Calculated properties

Calculations on CdZnGeS4 (Imma) with r2SCAN meta-GGA yield an atomic volume of 20.3 Å^3/atom.
Measurements on InS (Pnnm) find a volume of 23.29 Å³/atom (diffraction). Calculations on hexagonal InS (P63/mmc) with CHGNet 0.3.0+D3(BJ) (machine-learned potential) yield an atomic volume of 26.1 Å^3/atom.
Calculations on orthorhombic LaPt2GeSi (Pmm2) with PET-OMat-S (machine-learned potential) yield an atomic volume of 19.1 Å^3/atom.
Calculations on rhombohedral Sc2Y (R-3m) with PET-OMAD-S (machine-learned potential) yield an atomic volume of 25.9 Å^3/atom.
Calculations on Bi4I3Br (Cm) with r²SCAN+D3(BJ) yield an atomic volume of 39.8 Å^3/atom.
With DFT (PBEsol), we obtain for tetragonal Pb2Sn2Te3Se (I4/mmm) an atomic volume of 31.2 Å^3/atom.
Calculations on trigonal MnZnSe2 (P3m1) with DFT (PBEsol) yield an atomic volume of 23.5 Å^3/atom.
With MACE-MPA-0+D3(BJ) (machine-learned potential), we obtain for monoclinic In6SbAs4P (Cm) an atomic volume of 29.0 Å^3/atom.
With PET-OMat-S+D3(BJ) (machine-learned potential), we obtain for rhombohedral BiSbSe2Te (R3m) an atomic volume of 29.1 Å^3/atom.
Calculations on orthorhombic VTaSe4 (Cmmm) with DFT (PBE) yield an atomic volume of 22.8 Å^3/atom.
Calculations on monoclinic W6C5 (C2/m) with DFT (PBEsol) yield an atomic volume of 10.8 Å^3/atom.
With DFT (PBEsol), we obtain for Cr2GaC MAX phase an atomic volume of 10.7 Å^3/atom.
As measured, Nb2O5 (C2/c) has a volume of 11.91 Å³/atom (diffraction). With SevenNet-l3i5 (machine-learned potential), we obtain for Nb2O5 (P2/m) an atomic volume of 14.4 Å^3/atom.
Calculations on monoclinic HfZrTi2O8 (Pm) with DFT (PBEsol) yield an atomic volume of 18.4 Å^3/atom.
Calculations on monoclinic InGaB2Sb4 (Cm) with DFT (PBE) yield an atomic volume of 25.0 Å^3/atom.
Calculations on rhombohedral SnZnSe2 (R3m) with PET-OMat-S+D3(BJ) (machine-learned potential) yield an atomic volume of 26.9 Å^3/atom.
With SevenNet-l3i5 (machine-learned potential), we obtain for monoclinic MoP4 (C2/c) an atomic volume of 16.4 Å^3/atom.
Experiment gives PtBi2 (Pa-3) a volume of 25.08 Å³/atom (diffraction). Calculations on trigonal PtBi2 (P31m) with MACE-MPA-0 (machine-learned potential) yield an atomic volume of 27.2 Å^3/atom.
Calculations on Sc2InN3 (P-3m1) with MACE-MPA-0 (machine-learned potential) yield an atomic volume of 12.0 Å^3/atom.
With PET-OMAD-S (machine-learned potential), we obtain for trigonal Ga3Al3As5N (P31m) an atomic volume of 20.1 Å^3/atom.
With r2SCAN meta-GGA, we obtain for CuAu-ordered GaAlAs2 an atomic volume of 22.8 Å^3/atom.
Measurements on PbSeO3 (P21/m) find a volume of 16.00 Å³/atom (diffraction). Calculations on PbSeO3 (P21/m) with rev-vdW-DF2 yield an atomic volume of 15.9 Å^3/atom.
Calculations on tetragonal BaSrTi2O6 (I4mm) with SCAN yield an atomic volume of 12.5 Å^3/atom.
Calculations on tetragonal InSiGeNbO8 (I-4m2) with DFT (PBEsol) yield an atomic volume of 11.0 Å^3/atom.
Calculations on monoclinic GaAl2N3 (Cm) with DFT (PBEsol) yield an atomic volume of 10.8 Å^3/atom.
With Stillinger-Weber (force field), we obtain for cubic Zn3HgS4 (P-43m) an atomic volume of 21.2 Å^3/atom.
In the lab, SrZrO3 (Pnma) shows a volume of 13.79 Å³/atom (diffraction). With MACE-MPA-0 (machine-learned potential), we obtain for orthorhombic SrZrO3 (Pnma) an atomic volume of 14.4 Å^3/atom.
With MACE-MPA-0+D3(BJ) (machine-learned potential), we obtain for monoclinic Cd2Hg6SSeTe6 (Pm) an atomic volume of 33.2 Å^3/atom.
With DFT (PBE), we obtain for Sn2S3Se (R-3m) an atomic volume of 25.8 Å^3/atom.
As measured, CdGa2Se4 (I-4) has a volume of 25.28 Å³/atom (diffraction). Calculations on defect chalcopyrite CdGa2Se4 with DFT (PBE) yield an atomic volume of 27.0 Å^3/atom.
With DFT (PBEsol), we obtain for monoclinic CaY2Te2Se2 (P2/m) an atomic volume of 30.4 Å^3/atom.
With DFT (PBEsol), we obtain for monoclinic Pt3Se4Te2 (C2/m) (remark: doubtful: it relaxed to a cell whose proportions differ from the given one's by over 8%) an atomic volume of 21.9 Å^3/atom.